{"compound": "In2Al4NP5", "space_group": "Cm", "method": "AM05", "remark": "doubtful: it includes the strain energy of another functional's geometry", "formation energy from the elements [eV/atom]": -0.4}
{"compound": "CuBiSeCl2", "space_group": "Cmcm", "system": "+2.4% biaxial strain in the (001) plane, other dimensions held", "method": "r2SCAN+D3(BJ)", "energy relative to the unstrained structure [meV atom⁻¹]": 5.564, "average in-plane stress (σ_xx + σ_yy)/2 (tensile > 0) [GPa]": 1.731}
{"compound": "Sn2GeSi7", "space_group": "Imm2, #44", "system": "+1.5% shear strain between [001] and [100]", "method": "LDA", "energy relative to the unstrained structure [meV atom⁻¹]": 0.927, "shearing stress [GPa]": 0.911}
{"compound": "IrLaSi3", "space_group": "I4mm, #107", "system": "-2.25% biaxial strain in the (110) plane, other dimensions held", "method": "r²SCAN", "DOS within ~0.2 eV of E_F [states/eV per atom]": 0.301, "energy relative to the unstrained structure [meV atom⁻¹]": 19.46, "average in-plane stress (σ_xx + σ_yy)/2 (tensile > 0) [GPa]": -7.915}
{"compound": "BiTiO3", "space_group": "P4mm", "method": "r2SCAN+rVV10", "net magnetization [Bohr magnetons per atom]": 0.2}
{"compound": "Cu2CaSrSe4", "space_group": "P4/mmm, #123", "method": "GGA-PBE", "DOS within ~0.2 eV of E_F [states/eV per atom]": 0.312}
{"compound": "HgZnI4", "system": "sheet", "method": "LDA", "electron affinity [eV]": 4.6}
{"compound": "Ga3InO6", "space_group": "Cm, #8", "system": "-1.6% biaxial strain in the (100) plane", "experimental value": "In0.5Ga1.5O3 (alloy, monoclinic beta-Ga2O3 type (dominant), C2/m): band gap = 4.55 eV (film)", "method": "LDA", "computed E_gap [eV]": 1.7}
{"compound": "SbNiO3", "space_group": "P4mm", "method": "PW91", "DOS within ~0.2 eV of E_F [states/eV per atom]": 0.397}
{"compound": "Sn4PbSe5", "space_group": "I4/mmm, #139", "system": "+1.2% biaxial strain in the (001) plane", "method": "GGA-PBEsol", "energy relative to the unstrained structure [meV atom⁻¹]": 3.428, "average in-plane stress (σ_xx + σ_yy)/2 (tensile > 0) [GPa]": 1.701}
{"compound": "Sb2STe2", "space_group": "R3m", "system": "+1% biaxial strain in the (0001) plane", "method": "LDA", "minimum optical phonon frequency ω_min at the Γ point (imaginary modes negative) [cm⁻¹]": 53.13}
{"compound": "AlScN2", "space_group": "Cm, #8", "system": "-1% biaxial strain in the (010) plane", "method": "r²SCAN", "electron band mass [m_e]": 1.19}
{"compound": "PtPd2NiGe2", "space_group": "P-4m2", "method": "GGA-PBE", "mean atomic volume [Å3/atom]": 15}
{"compound": "Sn2Ge3Se4Te", "space_group": "I4mm, #107", "method": "PET-MAD-S 1.6 (machine-learned potential)", "mean atomic volume [Å3/atom]": 26}
{"compound": "MoWS4", "space_group": "Cm, #8", "system": "-3.6% biaxial strain in the (100) plane", "experimental value": "unstrained MoWS4 (alloy, P63/mmc): smallest direct gap = 1.92 eV (80 K, reflectance)", "method": "HSE06@PBE", "computed lowest direct bandgap [eV]": 1.924}
{"compound": "B-type Sc2O3", "method": "GGA-PBE", "remark": "doubtful: it includes the strain energy of another functional's geometry", "energy relative to the R-3c phase [meV atom⁻¹]": 36.35}
{"compound": "GaAlCu2S4", "space_group": "I-4, #82", "system": "-1% biaxial strain in the (001) plane", "method": "GGA-PBE", "remark": "without LO-TO splitting", "highest-frequency Γ mode without LO–TO splitting [cm⁻¹]": 422}
{"compound": "1T-HfSe2", "space_group": "P-3m1", "method": "PET-OMat-S+D3(BJ) (machine-learned potential)", "minimum optical phonon frequency ω_min at the Γ point (imaginary modes negative) [cm⁻¹]": 89.17}
{"compound": "MgCd2HgSe4", "space_group": "Pmm2", "system": "-3% uniaxial strain along [010]", "method": "MACE-MPA-0 (machine-learned potential)", "mean atomic volume [Å3/atom]": 29}
{"compound": "AlGaLi2O4", "space_group": "C2/m, #12", "method": "PET-OMat-S (machine-learned potential)", "B_0 [GPa]": 136}
{"compound": "LaCsS2", "space_group": "R-3m, #166", "system": "+3% biaxial strain in the (0001) plane", "method": "GGA-PBEsol", "relative change in the (0001) interplanar spacing [%]": -2.218}
{"compound": "GaNaK2As2", "space_group": "Ibam, #72", "experimental value": "volume = 27.31 Å³/atom (diffraction)", "method": "GGA-PBEsol", "mean atomic volume [Å3/atom]": 27}
{"compound": "Te2Se7", "space_group": "P1, #1", "method": "PET-OMAD-S (machine-learned potential)", "remark": "without LO-TO splitting", "highest-frequency Γ mode without LO–TO splitting [cm⁻¹]": 214}
{"compound": "tetragonal VPbO3", "system": "spins alternating (100) planes", "method": "optB86b-vdW", "remark": "doubtful: it includes the strain energy of another functional's geometry", "total energy referenced to the ferromagnetically initialised calculation [meV per V atom]": -2.57}